DFT results

* Mg3ZnSe3S in P4/mmm, #123: SevenNet-l3i5 (machine-learned potential) atomic volume 20 Å3/atom
* TiSiO4 in I41md: rigid-ion Morse (force field) atomic volume 9 Å3/atom
* In2PAs in P3m1, #156: PBEsol atomic volume 27 Å3/atom
* ZrN in P63/mmc: WC atomic volume 12 Å3/atom [lab value: ZrN (Fm-3m): volume = 11.99 Å³/atom (diffraction)]
* In4As3P in P-43m: PBE atomic volume 29 Å3/atom
* HfTiN2Cl2 in P2_1/m, #11: MACE-MPA-0+D3(BJ) (machine-learned potential) atomic volume 18 Å3/atom
* Al2InGaTe4 in I222, #23: PET-OMat-S (machine-learned potential) atomic volume 30 Å3/atom
* Mg3Cd2BeZn2S8 in Cmm2, #35: PET-OMat-S (machine-learned potential) atomic volume 22 Å3/atom
* silica in P6_422, #181: rigid-ion Morse (force field) atomic volume 14 Å3/atom [lab value: volume = 13.23 Å³/atom (diffraction)]
* Zn2SeS in P-4m2: PET-OMat-S (machine-learned potential) atomic volume 22 Å3/atom
* Ti2MoWGe4Si4 in C2, #5: PET-MAD-S 1.6 (machine-learned potential) atomic volume 14 Å3/atom
* CaSnO2 in P4mm, #99: PBE atomic volume 19 Å3/atom